[HSE06] NiMo₂Ta in R3̄m, No. 166: calculated band gap = 0.00 eV
[HSE06] TlScSe₂ in R3̄m, No. 166: calculated smallest direct gap = 2.015 eV
[MVS] Fe₅Hf₄Y in P4/mmm, No. 123: density of states within about 0.2 eV of the Fermi level = 0.562 states/eV per atom
[r²SCAN] Cu2ZnZrSe4 in Aem2: energy relative to the I-42m order = 66.74 meV/atom
[PET-OMAD-S (machine-learned potential)] AuPd₃Lu in P1, No. 1, P1 ordered phase, 39% dissimilar pairs: energy of formation = -0.56 eV per atom
[GGA-PBEsol] CuNb₂ in P6₃/mmc, No. 194, at 5 GPa: volume = 15.2 Å³ per atom
[MACE-MPA-0 (machine-learned potential)] Ni₆HfGe₆ in P6/mmm, No. 191, +0.75% (0001) biaxial strain: energy relative to the unstrained cell = 1.358 meV/atom, mean in-plane stress, positive in tension = 2.078 GPa
[LDA] Pd₃TaSi₅ in Imm2, No. 44, keeping the TaNi₃Si₅ lattice: density of states within about 0.2 eV of the Fermi level = 0.500 states/eV per atom
[GGA-PBEsol] Cd2Zn3STe4 in R3m: volume = 28.5 Å³ per atom
[LDA+U] RhSi₄O₁₀ in P4/ncc, No. 130 (remark: doubtful): mean electron mass = 3.40 electron masses
[r²SCAN] RuIr₅Ta₂Si₄ in I4/mmm, No. 139: volume = 13.8 Å³ per atom
[PET-OMat-S (machine-learned potential)] ZnMgRu₂Cr in Pmmn, No. 59: lowest optical phonon at the zone centre (negative if imaginary) = 53.55 cm⁻¹
[r²SCAN] VZr₃CN₃ in P4/mmm, No. 123 (remark: not the ground state): energy of formation = -1.53 eV per atom
[r²SCAN+D3(BJ)] titanium triselenide (TiSe₃) in Cmcm, No. 63: volume = 21.8 Å³ per atom
[optB86b-vdW] yttrium orthoscandate (YScO₃) in Pmn2₁, No. 31 (remark: doubtful: it includes the strain energy of another functional's geometry): energy of formation = -3.69 eV per atom
[r²SCAN] CoRu₃WSi₅ in P4mm, No. 99: lattice constant a = 2.911 Å, lattice constant c = 14.51 Å, density = 9.265 g/cm³, mean distance to the nearest neighbour = 2.501 Å, shortest distance from Ru to its first shell of neighbours = 2.516 Å, longest distance from Ru to its first shell of neighbours = 3.063 Å
[r²SCAN] CrNb₁₀ in C2/m, No. 12: mean distance from the Cr site to its 8 nearest neighbours = 2.767 Å
[r²SCAN] BaSbAs in P2₁/m, No. 11: lattice constant a = 4.660 Å, lattice constant b = 4.337 Å, lattice constant c = 9.957 Å, density = 5.628 g/cm³, mean distance to the nearest neighbour = 2.957 Å, β of the conventional cell = 101.6 °
[GGA-PBEsol] Li2MgCdAs2 in P-4m2: energy of formation = -0.60 eV per atom
[r²SCAN] MoSnCu₆S₈ in F4̄3m, No. 216, at 2 GPa: volume = 19.1 Å³ per atom
[GGA-PBEsol] AlIn₄N₃As₂ in Cm, No. 8, under uniaxial strain of +2% in the [010] direction: calculated band gap = 0.00 eV
[HSE06+D3] iodine(III) chloride (ICl₃) in P1̄, No. 2, at 1 GPa: lattice constant a = 5.401 Å, lattice constant b = 5.724 Å, lattice constant c = 8.262 Å, density = 3.272 g/cm³, mean distance to the nearest neighbour = 2.427 Å, shortest distance from I to its first shell of neighbours = 2.336 Å [experiment: ICl3 (P-1): a = 5.48 Å (X-ray diffraction, on the paper's own axes); ICl3 (P-1) at ambient pressure: density 3.11 g/cm³ (298 K)]
[r²SCAN] VMnFe4 in F-43m, on the lattice of VMoFe4 (remark: doubtful): bulk modulus = 151 GPa
[r²SCAN] ordered RhIn₀.₂Al₀.₈ in P4/mmm, No. 123: density = 8.824 g/cm³, mean distance to the nearest neighbour = 2.583 Å, lattice constant a = 2.971 Å, lattice constant c = 15.71 Å, mean distance from the Rh site to its first shell of neighbours = 2.696 Å
[GLLB-SC] In₂AgLiSe₄ in I4̄, No. 82, +1% (100) biaxial strain: hole mass (harmonic mean over directions) = 0.456 m_e
[SG4] SnGa₂GeO₇ in Cm, No. 8 (remark: doubtful): hole mass (harmonic mean over directions) = 3.139 m_e
[optB88-vdW] AlAsSiS in P3m1, No. 156, +1% biaxial (0001) strain at constant perpendicular cell length: calculated band gap = 1.32 eV
[TM] ZrMnY₂S₆ in R3, No. 146: mean electron mass = 1.47 electron masses
[SevenNet-l3i5 (machine-learned potential)] CdHg2Zn2S5 in R3m: bulk modulus = 56 GPa
[GFN1-xTB (tight binding)] GeBi₆Te₁₀ in R3̄m, No. 166, -2.4% (0001) biaxial strain: volume = 28.9 Å³ per atom
[GGA-PBEsol] AlRu₆Ti in Pmm2, No. 25: energy of formation = -0.17 eV per atom
[r²SCAN] Ga₃Ir₄FeLa₂ in P4̄m2, No. 115 (remark: not the ground state): density of states within about 0.2 eV of the Fermi level = 0.597 states/eV per atom, spin polarisation near the Fermi level = -36.18 %, shear modulus (Hill average) = 39.02 GPa, Young's modulus (Hill average) = 107.3 GPa, elastic constant C11 = 188.9 GPa, elastic constant C12 = 111.9 GPa